PbSnS₂ (P2₁/m, no. 11), temperature: 300 | r2SCAN+rVV10 | lattice thermal conductivity along c at 300 K by the Boltzmann equation in r2SCAN: 1.70 W/(m K); vs observed: PbSnS2 (alloy, Pnma): thermal conductivity 0.4 W/(m K) (95% dense, 295 K, laser flash)